DFT results

According to r2SCAN+rVV10, trigonal Y3Bi2As (space group P-3m1) has a nearest-neighbour Y–As distance of 2.95 Å and a nearest-neighbour Y–Bi distance of 3.11 Å. At the HSE06 level, monoclinic RbYTiS4 (space group P21/m) shows a computed minimum direct energy gap of 3.06 eV and a computed Eg (with SOC) of 3.04 eV. According to r2SCAN+U+rVV10, orthorhombic Be2MnBr6 (space group Ibam) has an E_hull of 52 meV per atom and a D_calc of 3.67 g/cc. At the r²SCAN level, orthorhombic TiV2C (space group Cmcm) shows a wavelength at the reflectance minimum of 410 nm and a R_min at the reflectivity dip of 50 %. At the r²SCAN level, CaNbGe (space group P4/nmm) shows a formation energy per atom of -0.5 eV per atom. According to r²SCAN, tetragonal LiIrGe (space group P4/nmm) has a nearest-neighbour Ir–Ge distance of 2.47 Å and a nearest-neighbour Li–Ge distance of 2.75 Å. At the r²SCAN level, monoclinic Au6InAl3 (space group P21/m) shows a partial DOS of Au 5d states at EF per eV and Au atom of 0.070, a partial DOS of In 5s states at EF per eV and In atom of 0.14, a partial DOS of In 5p states at EF per eV and In atom of 0.30 and a partial DOS of Al 3p states at EF per eV and Al atom of 0.32. At the r²SCAN level, hexagonal SrCaSn (space group P63/mmc) shows an average Sr Bader charge of 1.26 e, an average Ca Bader charge of 1.28 e and an average Sn Bader charge of -2.54 e. According to r²SCAN, YMnFeP2 (space group I-4m2) has a partial DOS of Y 4d states at EF per eV and Y atom of 0.28, a partial DOS of Mn 3d states at EF per eV and Mn atom of 0.46, a partial DOS of Fe 3d states at EF per eV and Fe atom of 0.46 and a partial DOS of P 3p states at EF per eV and P atom of 0.091. At the r²SCAN level, hexagonal Nb4C2AsP (space group P-6m2) shows an interband contribution to ε2 at 0.5 eV of 27, an interband contribution to ε2 at 0.75 eV of 38, an interband contribution to ε2 at 1 eV of 40, an interband contribution to ε2 at 1.25 eV of 33, an interband contribution to ε2 at 1.5 eV of 26 and an interband contribution to ε2 at 2 eV of 21. At the r2SCAN shifted to the HSE06 gap level, Cs2SrP2O6 (space group R-3m) shows an optical absorption edge at 1 μm⁻¹ (direct transitions only) of 7.04 eV, a computed excess of the optical onset over the energy gap of 0.67 eV, an optical absorption edge at 10 μm⁻¹ (direct transitions only) of 7.23 eV, a direct contribution to the absorption coefficient at 589 nm of 0.00 per μm and an ideal PCE at 0.5 μm absorber thickness (direct transitions only) of 0.0 %. According to r2SCAN+U, monoclinic CaLa3Mn4O10 (space group Pc) has a mean atomic volume of 14 Å^3/atom. At the r²SCAN level, triclinic Mn4Al11 (space group P-1) shows a mean Mn Bader volume of 22.3 Å3 and a mean Al Bader volume of 11.3 Å3. According to r2SCAN+rVV10, monoclinic K2Pa2UTe6 (space group C2/m) has a nearest-neighbour Pa–Te distance of 3.10 Å, a nearest-neighbour U–Te distance of 3.14 Å and a nearest-neighbour K–Te distance of 3.47 Å. According to r2SCAN+rVV10, hexagonal NdDyH2I4 (space group P-6m2) has a CBM effective mass of 1.00 m₀. At the r²SCAN level, orthorhombic CsCeF5 (space group Immm) shows a mean atomic volume of 27 Å^3/atom. In the lab, CsCeF5 (P21/c) shows a volume of 17.29 Å³/atom (295 K, diffraction).